DFT results

According to GGA-PBEsol, AlPO4 (space group I-4) has an electron effective mass of 0.56 electron masses. At the GGA-PBEsol level, CuAu-ordered Ga2AsSb (space group P-4m2) (on the lattice of In2AsSb) shows a density of states within about 0.2 eV of the Fermi level of 0.426 states/eV per atom. At the GGA-PBEsol level, PbGdV2O5 (space group P4/mmm) (remark: doubtful) shows a volume of 11.9 Å³ per atom. According to GGA-PBEsol, Li3W4O12 (space group Im-3m) (remark: without LO-TO splitting) has a highest zone-center phonon of 884 cm⁻¹. According to optB86b-vdW, AlBN2 (space group P-3m1) has a density of states within about 0.2 eV of the Fermi level of 0.380 states/eV per atom. At the GGA-PBEsol level, In3N2Sb (space group Imm2) shows a density of 6.779 g/cm³, a mean distance to the nearest neighbour of 2.285 Å, a lattice constant a of 3.698 Å, a lattice constant b of 11.70 Å, a lattice constant c of 5.595 Å and a mean distance from the N site to its 4 nearest neighbours of 2.193 Å. At the LDA level, ordered W0.75Mo0.25S0.5Se1.5 (space group P3m1) (+1.6% biaxial strain in the (0001) plane, other dimensions held) (remark: doubtful: the gap is so narrow that the bands may be inverted) shows a hole mass (harmonic mean over directions) of 0.902 m_e. At the HSE level, CdSiCS (space group P3m1) shows a calculated smallest direct gap of 1.842 eV. At the GFN1-xTB (tight binding) level, ZrSi4C5 (space group P3m1) shows a volume of 12.4 Å³ per atom. At the SevenNet-0 (machine-learned potential) level, quartz (SiO2) (space group P3221) shows a volume of 13.4 Å³ per atom. In the lab, SiO2 (P3221) shows a volume of 12.62 Å³/atom (diffraction). At the GGA-PBE level, LuGaO3 (space group R3c) shows a bulk modulus of 139 GPa. According to GGA-PBEsol, ZnLaScO4 (space group I4mm) has a hole mass (harmonic mean over directions) of 0.697 m_e. According to r2SCAN+D3(BJ)-ATM, ZnO has a lowest optical phonon at the zone centre (negative if imaginary) of 91.36 cm⁻¹. At the GFN1-xTB (tight binding) level, GaIn5N6 (space group P3m1) (+3% biaxial strain in the (11-20) plane) shows an energy relative to the unstrained cell of 12.14 meV/atom and a mean in-plane stress, positive in tension of 3.826 GPa. According to PBE+U, ordered LiTa0.5Nb0.5O3 (space group R-3) has an electron effective mass of 0.61 electron masses. At the RPBE level, Ge3Sn2C3 (space group P3m1) shows a density of states within about 0.2 eV of the Fermi level of 0.186 states/eV per atom. According to WC, AgAlS2 (space group P3m1) has a volume of 18.0 Å³ per atom. Experiment gives it a volume of 18.14 Å³/atom (diffraction). At the SevenNet-l3i5 (machine-learned potential) level, ordered AlP0.5As0.5 (space group R3m) (-1% biaxial strain in the (0001) plane) shows a volume of 21.7 Å³ per atom. According to PW91, a two-dimensional (2D) nanosheet of MoVS4 has a work function of 5.92 eV. According to r2SCANh, TiO2 (space group P6422) has a calculated band gap of 4.74 eV. In experiments on TiO2 (TiO2(B)), the band gap is 3.0 eV (n-type). At the GGA-PBEsol level, CaZrC4 (space group P-1) (+2.4% biaxial strain in the (001) plane) shows a density of states at the Fermi level of 0.261 states/eV per atom, an energy relative to the unstrained cell of 5.757 meV/atom and a mean in-plane stress, positive in tension of 3.072 GPa. According to CHGNet 0.3.0 (machine-learned potential), rock salt InN has a volume of 13.2 Å³ per atom. Experimentally, InN (P63mc) has a volume of 15.39 Å³/atom (diffraction). At the rSCAN level, LiCrTe2 (space group P-3m1) shows a largest spin moment on one atom of 3.268 μB. In the lab, it shows an ordered moment of 2.36 μB (for Cr, 4 K, neutron powder diffraction). According to GGA-PBE, Ta2NbVO10 (space group Pmm2) (remark: doubtful: it includes the strain energy of another functional's geometry) has a formation energy of -2.58 eV per atom. According to GGA-PBEsol, hcp Tl (+0.5% biaxial strain in the (0001) plane) (remark: doubtful: the k-mesh, or the interpolation on it, may be too coarse) has a volume of 29.5 Å³ per atom. In the lab, unstrained Tl (P63/mmc) shows a volume of 28.04 Å³/atom (5 K, diffraction). At the r²SCAN level, TlCu2Br3 (space group Cmcm) shows an electron effective mass of 0.55 electron masses. At the LAK level, Ta4PtAl11 (space group C222) shows a density of states within about 0.4 eV of the Fermi level of 0.312 states/eV per atom. According to GGA-PBE, cubic BAs (space group F-43m) has a volume of 14.0 Å³ per atom. Experiment gives it a volume of 13.63 Å³/atom (diffraction). According to PW91, Pb2NbSnO6 (space group P4/mmm) has a density of states within about 0.2 eV of the Fermi level of 0.343 states/eV per atom. According to GGA-PBEsol, ordered W0.125Mo0.875 (space group P2/m) has a density of states within about 0.2 eV of the Fermi level of 0.631 states/eV per atom. According to GGA-PBEsol, MnS (space group P63/mmc) (-3.6% uniaxial strain along [0001]) has a magnetic moment of 0.00 μB per atom. According to GGA-PBE, LaLuSi2O7 (space group C2) (+4.5% shear strain between [100] and [010]) (remark: doubtful) has a hole mass (harmonic mean over directions) of 1.964 m_e.